At the GW (G0W0 from LDA) level, CuAu-I Al0.5Ga0.5As (+3% biaxial strain parallel to (110)) shows a calculated band gap of 0.83 eV. At the GFN1-xTB (tight binding) level, ordered ZrS0.5Se1.5 (space group P-3m1) (remark: doubtful: it relaxed to a cell whose proportions differ from the given one's by over 8%) shows a calculated band gap of 0.00 eV. At the GGA-PBE level, Co5Pt3Ni2 (space group P4/mmm) shows a calculated band gap of 0.00 eV. As measured, SrTiO3 (Pm-3m) at ambient pressure has a band gap of 3.2 eV (bulk). According to GGA-PBE, cubic SrTiO3 (space group Pm-3m) (pressurized to 4.5 GPa) has a calculated band gap of 1.95 eV. At the revPBE+D3 level, MgCd3Zn3O7 (space group Cm) (+0.8% uniaxial strain along [001]) shows a calculated band gap of 0.51 eV. At the optB86b-vdW level, GaGe2InTe5 (space group P3m1) shows a calculated band gap of 0.00 eV. In experiments on Ge0.9Sn0.1 (alloy, Fd-3m), the smallest direct gap is 0.53 eV (film, 59 nm, 82 K, photovoltage spectroscopy). According to GGA-PBE, Ge9Sn (space group Imm2) has a calculated band gap of 0.00 eV. At the AM05 level, InGaAlSb3 (space group P3m1) (+1.5% biaxial strain in (0001), no Poisson relaxation) shows a calculated band gap of 0.00 eV.